Crystal; Symmetry; Method; Remark; Result; experimental value
tetragonal BiCl₄La₃O₄; P4mm; r²SCAN+D3; -; magnetization M 0.00 Bohr magnetons per atom; -
monoclinic Al₂F₁₅Ni₃; Cm; r²SCAN+U; the magnetic order is undecided; "maximum magnetic moment on an individual atom 2.28 μB; saturation magnetization 0.05 T; energy gain of the FM state over the most stable alternative spin configuration -1 meV per magnetic atom"; -
NbNiAs2; Pnma; r2SCAN; -; atomic volume 15.4 Å³/atom; volume = 15.42 Å³/atom (diffraction)
cubic Mn₂Ta; Fd3̄m; PBE; -; atomic volume 13.2 Å³/atom; Mn2Ta (P63/mmc): volume = 13.26 Å³/atom (diffraction)
trigonal LaO₆SbSn; P312; HSE06; -; calculated smallest direct gap 5.18 eV; -
CuCrF6; R32; r²SCAN+U; -; atomic volume 11.2 Å³/atom; -
monoclinic LiMnO₄Ti; C2/c; r²SCAN+U; -; atomic volume 10.6 Å³/atom; -
trigonal HgO₆Sb₂; P3̄1m; HSE06; -; magnetization M 0.00 Bohr magnetons per atom; -
rhombohedral lanthanum cobalt manganite; -; r²SCAN+U; -; atomic volume 11.8 Å³/atom; -
orthorhombic Fe₂HfP₂; Pnma; r2SCAN; -; "density 9.41 g cm⁻³; cohesive energy 5.24 eV atom⁻¹"; -
tetragonal Os₇Ta₃Ti₄; P4/mmm; PBE; -; magnetization M 0.00 Bohr magnetons per atom; -
rhombohedral KLi₅P₂; R3̄m; r2SCAN; -; atomic volume 17.0 Å³/atom; -